Calculated properties

## HfO2 (P42/nmc), +4.5% biaxial strain in the (001) plane
PET-MAD-S 1.6 (machine-learned potential) results
average volume per atom: 12.0 Å³ per atom
expt.: unstrained HfO2 (P21/c): volume 11.53 Å³/atom (diffraction)

## CSi$_{5}$ (No. 38)
DFT (PBE) results
formation energy from the elements: 0.28 eV/atom

## CdMn$_{2}$ZnTe$_{4}$ (No. 8), biaxially strained by +2% in the (001) plane, cell otherwise fixed
DFT (PBE) results
magnetic moment per atom: 1.25 Bohr magnetons per atom

## Ge5C7 (Cm), at 4 GPa
DFT-LDA results
density of states within about 0.4 eV of the Fermi energy: 0.147 states/eV per atom

## sodium sulfide (Na$_{2}$S) (No. 194)
GW (G₀W₀@LDA) results
calculated electronic band gap: 3.23 eV

## titanium dioxide (TiO$_{2}$) (No. 154), constrained to the SnO$_{2}$ lattice
DFT-LDA results
direction-averaged hole mass m$_{h}$ (harmonic mean): 1.891 mₑ
expt.: unstrained TiO2 (anatase, I41/amd): hole mass 0.8 m_e

## WMoO$_{6}$, atomically thin sheet, uniaxial Δa/a$_{0}$ = +1.5% at fixed transverse dimensions, with a the shortest lattice vector
DFT (PBE) results
remark: doubtful
E$_{vac}$ − E$_{VBM}$: 8.11 eV

## Pd$_{3}$AgSn (No. 160)
DFT (PBE) results
average volume per atom: 18.0 Å³ per atom

## Cr$_{5}$FeSe$_{3}$Te$_{3}$ (No. 156), -1.5% isotropic strain within the (0001) plane
DFT (PBEsol) results
magnetic moment per atom: 1.46 Bohr magnetons per atom

## MgIn2As2 (R-3m)
PET-MAD-S 1.6 (machine-learned potential) results
remark: without LO-TO splitting
highest Γ-point phonon frequency: 226 cm^-1

## GaAl$_{3}$As$_{3}$Bi (No. 160)
DFT (PBEsol) results
formation energy from the elements: -0.22 eV/atom

## HfLiGe (No. 139)
DFT (PBEsol) results
average volume per atom: 16.8 Å³ per atom

## Bi$_{2}$Sb$_{2}$S$_{3}$Te$_{3}$ (No. 160), +2% isotropic strain within the (001) plane
DFT-LDA results
average volume per atom: 28.2 Å³ per atom

## Ti3VO8 (C222), -1% uniaxial strain along [100]
DFT (PBEsol) results
longest V bond length in the first coordination shell: 1.949 Å
mean transverse normal strain: 0.443 %

## AgCuNiSn (No. 216)
PET-OMat-S (machine-learned potential) results
lowest zone-center optical phonon frequency (negative if imaginary): 110.8 cm^-1

## gallium telluride (GaTe), atomically thin sheet, constrained to the GaSe lattice
PW91 results
calculated direct gap E$_{g}$,dir: 2.184 eV